{"compound": "Sr2BiNbO6", "space_group": "I4/m, No. 87", "method": "mBJ", "hole effective mass m_h* harmonically averaged over directions [m0]": 0.444}
{"compound": "MgCdHgS3", "space_group": "P3m1, No. 156", "method": "DFT-LDA", "calculated band-gap energy [eV]": 0.82}
{"compound": "CuFeMnO4", "space_group": "Imma, No. 74", "method": "GGA-PBE", "magnetization M [μB/atom]": 0.85}
{"compound": "Pb2BiTaO6", "space_group": "Amm2", "system": "+1.5% biaxial strain in the (100) plane", "method": "PET-OMat-S (machine-learned potential)", "total energy per atom referenced to zero strain [meV per atom]": 1.367, "mean in-plane stress σ_∥ (positive = tensile) [GPa]": 0.792}
{"compound": "LaScSi2O7", "space_group": "C2, No. 5", "system": "(010)-plane biaxial strain: +2.4%", "method": "r²SCAN", "distance from oxygen to the furthest atom in its first coordination sphere [Å]": 1.692, "strain perpendicular to the (010) plane [%]": -2.471}
{"compound": "BaSrAl7Ge", "space_group": "P4mm, No. 99", "system": "(001)-plane biaxial strain: +1%", "method": "GGA-PBE", "unit cell dimension a [Å]": 4.617, "unit-cell edge length c [Å]": 10.93, "crystallographic density D_x [g/cm3]": 3.466, "avg. NN distance r_NN [Å]": 2.837, "min. Sr–1NN distance [Å]": 3.504, "distance from strontium to the furthest atom in its first coordination sphere [Å]": 3.539}
{"compound": "VSiC2", "space_group": "P3m1", "method": "GGA-PBEsol", "crystallographic density D_x [g/cm3]": 3.934, "avg. NN distance r_NN [Å]": 1.902, "unit cell dimension a [Å]": 3.098, "unit-cell edge length c [Å]": 5.233, "average of the 4 shortest interatomic distances from the V site [Å]": 1.953}
{"compound": "KCaCO3F", "space_group": "P-6m2, No. 187", "system": "(0001)-plane biaxial strain: -1.2%", "method": "GGA-PBEsol", "unit cell dimension a [Å]": 5.016, "unit-cell edge length c [Å]": 4.470, "crystallographic density D_x [g/cm3]": 2.697, "avg. NN distance r_NN [Å]": 1.770, "min. O–1NN distance [Å]": 1.292, "distance from oxygen to the furthest atom in its first coordination sphere [Å]": 1.292, "expt.": "unstrained KCaCO3F (P-6m2): a = 5.101, c = 4.455 Å (295 K, diffraction)"}